DFT results

| compound | space group | case | measured | functional | remark | result |
|---|---|---|---|---|---|---|
| gamma′-trinickel aluminide | - | - | ordered moment = 0.075 μB (cubic Cu3Au type (L1_2), for Ni, magnetisation) | PBE | - | D(E) averaged from about 0.2 eV below to about 0.2 eV above E_F 0.875 states/eV per atom; mean Fermi velocity ⟨v_F⟩ 2.408 10⁵ m/s; spin polarization around the Fermi energy -38.54 %; highest spin moment of any atom 0.251 μB |
| LaGa6 | #221 | - | - | r2SCAN | without LO-TO splitting | ω_max(Γ) 401 1/cm |
| MnP-type nickel monosilicide | #62 | +0.8% biaxial strain in the (001) plane | - | PBEsol | - | D(E) averaged from about 0.2 eV below to about 0.2 eV above E_F 0.258 states/eV per atom; strain energy 1.413 meV/atom; mean in-plane stress σ_∥ (positive = tensile) 2.381 GPa |
| ordered Zn0.5Hg0.5Te | #115 | +0.5% biaxial strain in the (001) plane | - | WC | - | atomic volume 31.1 Å3/atom |